Formula  Symmetry  System  Method  Remark  Result  experiment
MnP-type nickel monosilicide  -  (001)-oriented surface, 5.6 Å film  PBE  -  mean nearest-neighbour distance 2.251 Å; distance between the top and bottom atomic planes of the slab 4.047 Å; smallest interatomic separation 2.230 Å  -
LiGaS2  R3m  -  PBE  -  cell parameter a 3.839 Å; c 19.52 Å  -
ScSn3  #194  (0001)-oriented surface, 8.4 Å film  PBEsol  -  WF 3.9 eV  -
Sr2MgB2O6  #12  germanium at the boron position (Ge(B)), 16.7% Ge  PBE+D3  -  total spin magnetic moment of the cell 1 μ_B; maximum site-projected spin moment 0.345 μ_B  -
WMoSe4  P-6m2  Cl substituting for Se (next to 3 Mo), 25% Cl  optB88-vdW  -  theoretical widest gap in the density of states around E_F 0.277 eV; theoretical energy separation between the highest filled and lowest empty states 0.000 eV  Mo0.5W0.5Se2 (monolayer, P63/mmc): optical gap 1.65 eV (monolayer, 12 K, photoluminescence)
Ta3Ru5B2  #127  hafnium at the tantalum position (Hf(Ta)) (8-fold site), 1 in 12  r2SCAN  -  energy of substitution -0.3 eV  -
LiH  Fm-3m  (110) surface, 9.8 Å film  PBE+D4  -  theoretical energy gap 3.1 eV  -
TaSe2 (tantalum diselenide)  #194  2D form, 2 layers  LDA  -  cleavage energy E_cl 0.2 J/m^2  -
Be3Zn3S4Se2  #8  (010)-oriented surface, 11.2 Å film  PBE  -  surface formation energy 0.4 J/m^2  -
rhombohedral lithium niobate  #161  (11-20)-oriented surface, 10.3 Å film  HSE06@PBE  -  EA 3.1 eV  LiNbO3 (R3c): electron affinity 1.5 eV
Zr2Au  I4/mmm  (100) surface, 9.9 Å film  r2SCAN  -  surface formation energy 1.9 J/m^2  -
InGaAl2N4  Pm  Ge substituting for Al (site 2 of 2), 1 in 8  PET-OMat-S (machine-learned potential)  -  energy of substitution 3.1 eV  -
In6Al  -  (100) slab, about 12 Å thick  PBE  -  cell parameter a 3.331 Å; unit-cell parameter b 9.404 Å; mean nearest-neighbour distance 3.132 Å; out-of-plane distance between the outermost atoms 9.761 Å  -
rock-salt ZrN  Fm-3m  (001) surface, 6.9 Å film  PET-OMat-S (machine-learned potential)  -  surface formation energy 1.2 J/m^2  -
ordered Zr0.25Ti0.75N  #65  -  SevenNet-0 (machine-learned potential)  -  formation enthalpy -1.7 eV atom⁻¹  -
La3PTe2  #139  (110)-oriented surface, 12.7 Å film  PBE+D3  -  WF 3.0 eV  -
orthorhombic calcium hydride  -  barium at the calcium position (Ba(Ca)), 1 in 8  PBE+D3(BJ)  doubtful: it includes the strain energy of another functional's geometry  energy of substitution 0.7 eV  -
MgCdTe2  R3m  (11-20) surface, 9.2 Å film  PBEsol  -  ionisation energy 5.6 eV  -
MgGaAlO4  #74  neutral gallium monovacancy (V(Ga)), 28-atom cell, from the pure elements  PET-OMat-S (machine-learned potential)  -  energy of formation 8.6 eV  -
TaMoCN  #187  (11-20)-oriented surface, 9.0 Å film  PBE  -  WF 3.2 eV  -
SrIn2P2  P63/mmc  Ba substituting for Sr, 1 in 6  MACE-MPA-0 (machine-learned potential)  -  energy of substitution 0.2 eV  -
MnP-type zirconium monotelluride  -  (010)-oriented surface, 7.6 Å film  PBE  -  mean nearest-neighbour distance 2.826 Å; distance between the top and bottom atomic planes of the slab 6.295 Å; smallest interatomic separation 2.793 Å  -
ordered In0.5Ga0.5N  #156  oxygen at the nitrogen position (O(N)) (next to 1 Ga and 3 In), under +0.75% of biaxial strain in the (0001) plane (on the ordered crystal's own axes), 1 in 18  LDA  -  energy of substitution -2.1 eV  -
MnFeNi  #156  (11-20)-oriented surface, 4.9 Å film  PBEsol  doubtful  surface formation energy 3.2 J/m^2  -